Simulation summary

SrHgGeSe4 [Ama2] by DFT (r2SCAN) → volume 29 Å³ per atom [measured: volume = 27.61 Å³/atom (293 K, diffraction)]
Sr4Zr3O10 [I4/mmm] by SevenNet-l3i5+D3(BJ) (machine-learned potential) → volume 15 Å³ per atom
GeSb4Se7 [P-3m1] by r2SCAN+rVV10 → volume 26 Å³ per atom
ZrW2MoSi4 [C2/m] by DFT-PBEsol → volume 15 Å³ per atom
RbHf2Cl6 [P-31m] by DFT-PBEsol → volume 28 Å³ per atom
InGa2P2Sb [Imm2], +0.5% equibiaxial strain in (010) by DFT-PBEsol → volume 24 Å³ per atom
Ta5Ti3 [Im-3m] by PET-OMat-S (machine-learned potential) → volume 18 Å³ per atom
Li7Mn5O12 [P2/m] by DFT-PBEsol → volume 8 Å³ per atom
KLiSeO4 [Imm2], atomic ordering with F-43m symmetry by DFT (r2SCAN) → volume 18 Å³ per atom
In4AlP3Sb2 [Imm2] by DFT (r2SCAN) → volume 28 Å³ per atom
K3RbMgP2 [R3m] by DFT-PBEsol → volume 37 Å³ per atom
LaRhAl4Si2 [P4/mmm] by DFT (r2SCAN) → volume 18 Å³ per atom
Fe2Co5 [Immm] by MACE-MPA-0 (machine-learned potential) → volume 11 Å³ per atom
C3H9ISn [P21/m] by r2SCAN+D3(BJ) → volume 13 Å³ per atom
In2GaP2As [Cm] by DFT-PBEsol → volume 24 Å³ per atom
CrMnAs2 [Pmn21], -0.5% equibiaxial strain in (100) by HSEsol (remark: doubtful: it relaxed to a cell whose proportions differ from the given one's by over 8%) → volume 17 Å³ per atom